First-principles data

Cd5STe4 [#160]; LDA (remark: doubtful: the gap is so narrow that the bands may be crossed or inverted); computed band-gap energy 0.11 eV
MgZnO2 [#31]; PBE; a 3.271 angstrom; lattice parameter b 6.509 angstrom; length of lattice vector c 4.614 angstrom; mass density 4.114 g cm⁻³; nearest-neighbor distance averaged over all atoms 1.990 angstrom; shortest interatomic distance involving Zn 2.004 angstrom
TaZr2NbSi4 [Pmmm]; PBE; a 3.739 angstrom; lattice parameter b 4.741 angstrom; length of lattice vector c 7.638 angstrom; mass density 6.973 g cm⁻³; nearest-neighbor distance averaged over all atoms 2.647 angstrom
face-centered cubic copper; LDA; DOS near EF (about ±0.2 eV) 0.287 states/eV per atom; average Fermi velocity 11.18 10⁵ m/s; polycrystalline shear modulus in the Voigt-Reuss-Hill approximation 63.82 GPa; VRH-averaged elastic modulus E 172.1 GPa; elastic tensor component C11 232.9 GPa; elastic tensor component C12 167.6 GPa [measured: shear modulus 46 GPa (fcc), Young's modulus 125 GPa (fcc), C11 168.4 GPa (cubic, single crystal, 298 K), C12 121.4 GPa (single crystal, 300 K)]
Ca2ScNbO6 [#123]; B3LYP; computed band-gap energy 2.97 eV
Pd2Ni3 [#166]; MACE-MPA-0 (machine-learned potential); formation enthalpy 0.07 eV atom⁻¹
cuprous oxide [#224], (001) biaxial strain, ε∥ = +2.4%, ε⊥ = 0; PBEsol+D3(BJ); directional harmonic mean hole mass ⟨1/mh*⟩⁻¹ 0.426 mₑ; E_strain 11.79 meV per atom; ⟨σ∥⟩ (tension positive) 6.043 GPa [measured: unstrained Cu2O (cuprite, Pn-3m): hole mass 0.58 m_e]
Li2BiSbO6 [#146], biaxial ε∥ = -0.8%, (0001) plane; PBEsol; mean atomic volume 11.8 A^3/atom